{"compound": "C15 ZrV2", "space_group": "Fd-3m", "system": "Hf replacing Zr, 1-in-8 replacement", "method": "PBEsol", "average DOS within approximately ±0.4 eV of the Fermi level [states/eV per atom]": 1.704}
{"compound": "Ge3Si3N8", "space_group": "Pm", "system": "S replacing N (site 3 of 8), 1-in-16 replacement", "method": "SevenNet-0+D3(BJ) (machine-learned potential)", "ΔE_sub [eV]": 2.67}
{"compound": "MnCoAs", "space_group": "Pmm2", "method": "PET-OMat-S (machine-learned potential)", "atomic volume [Å^3/atom]": 13.2}
{"compound": "W3MoSe8", "space_group": "Pmm2", "system": "neutral vacant W site (site 3 of 3), 24-atom supercell", "method": "PBE+D3(BJ)", "avg. 1NN radial relaxation around the defect (+ outward, − inward) [angstrom]": -0.037, "greatest distance moved by any host atom [angstrom]": 0.054}
{"compound": "LiRhAl2", "space_group": "Fm-3m", "method": "PBEsol", "average DOS within approximately ±0.4 eV of the Fermi level [states/eV per atom]": 0.372}
{"compound": "delafossite PdCoO2", "space_group": "R-3m", "system": "(11-20) surface, 4.3 Å film", "method": "PBE", "average DOS within approximately ±0.2 eV of the Fermi level [states/eV per atom]": 0.888}
{"compound": "PdPtSbI(11-20) surface", "space_group": "P3m1", "system": "6.3 Å thick layer", "method": "PBE", "vacuum work function [eV]": 4.67}
{"compound": "Na3BN2", "space_group": "P21/c", "system": "neutral B interstitial, 24-atom cell", "method": "PBE0@PBE", "remark": "doubtful", "theoretical largest spacing between adjacent energy levels near the Fermi level [eV]": 2.246}
{"compound": "TaNbVC2N", "space_group": "Pm", "method": "PET-OMat-S (machine-learned potential)", "atomic volume [Å^3/atom]": 11.2}
{"compound": "FeB-type TiSi", "method": "LDA", "cell length a [angstrom]": 6.400, "b lattice parameter [angstrom]": 3.591, "cell length c [angstrom]": 4.925, "crystal density [g/cm³]": 4.457, "average nearest-neighbour interatomic distance [angstrom]": 2.448, "minimum atomic pair distance r_min [angstrom]": 2.374, "measured": "a = 6.55, b = 3.64, c = 4.99 Å (published cell of synthetic TiSi, on the paper's own axes), density = 4.32 g/cm³ (X-ray)"}
{"compound": "SrIr2", "space_group": "Fd-3m", "system": "Cu substituting for Ir, 1 in 16", "method": "PBEsol", "average DOS within approximately ±0.4 eV of the Fermi level [states/eV per atom]": 0.880}
{"compound": "Pd2Te2SeS", "space_group": "P3m1", "system": "neutral Se-on-Pd antisite (next to 6 Te), 36-atom cell, from the pure elements", "method": "PBE+D3(BJ)", "formation enthalpy [eV]": 1.19}
{"compound": "TlAlPAs(010) surface", "space_group": "Pm", "system": "10.4 Å thick layer", "method": "PBE", "theoretical smallest valence-to-conduction band gap at the same k-point [eV]": 0.908}
{"compound": "Li2TaNbO6", "space_group": "Amm2", "method": "PBE", "remark": "without LO-TO splitting", "top zone-centre optical mode [cm^-1]": 861}
{"compound": "HfZrGe2O8", "space_group": "I-4", "system": "neutral Zr-on-Ge antisite (site 1 of 2), 24-atom cell", "method": "HSE06@PBE", "theoretical largest spacing between adjacent energy levels near the Fermi level [eV]": 6.164, "theoretical ε(lowest unoccupied) − ε(highest occupied) [eV]": 6.164}
{"compound": "CrPt3Se8", "space_group": "P2/m", "method": "rev-vdW-DF2", "cell length a [angstrom]": 5.109, "b lattice parameter [angstrom]": 3.740, "cell length c [angstrom]": 12.90, "crystal density [g/cm³]": 8.548, "average nearest-neighbour interatomic distance [angstrom]": 2.522, "interaxial angle β in the conventional cell [°]": 90.11}
{"compound": "Ga2SeS", "space_group": "R3m", "system": "2D sheet, 3-layer-thick film", "method": "MACE-MPA-0+D3(BJ) (machine-learned potential)", "cleavage energy Ecl [J/m2]": 0.33}
{"compound": "Ni2Si", "space_group": "Pnma", "system": "(010) surface, 7.4 Å film", "method": "PBEsol", "vacuum work function [eV]": 5.02, "measured": "Ni2Si (Pnma): work function = 4.94 eV"}
{"compound": "GeSiO4(100) surface", "space_group": "P21", "system": "4.3 Å thick layer", "method": "PBEsol", "conduction band minimum below the vacuum level [eV]": 4.13}
{"compound": "Cd5Zn2SSe6", "space_group": "R3m", "system": "Li replacing Cd (site 5 of 5), Li doping level: 20%", "method": "PBEsol", "cell length a [angstrom]": 4.100, "cell length c [angstrom]": 73.01, "mean dopant-site bond length (CN = 4) [angstrom]": 2.565, "relative change in volume per atom [%]": -2.368}
{"compound": "Al3As2Sb(11-20) surface", "space_group": "P3m1", "system": "8.3 Å thick layer", "method": "PBE", "remark": "doubtful: it includes the strain energy of another functional's geometry", "surface energy [J/m2]": 0.61}
{"compound": "Ni3Ga", "system": "(111) film, about 8 Å thick, with Ge for the outermost Ga", "method": "PBEsol", "vacuum work function [eV]": 4.87}
{"compound": "Ni2In3", "space_group": "P-3m1", "method": "PBE", "atomic volume [Å^3/atom]": 18.3, "measured": "volume = 17.65 Å³/atom (diffraction)"}
{"compound": "cubic BaPbO3", "space_group": "Pm-3m", "method": "SevenNet-0 (machine-learned potential)", "atomic volume [Å^3/atom]": 16.6, "measured": "BaPbO3 (C2/m): volume = 15.47 Å³/atom (diffraction)"}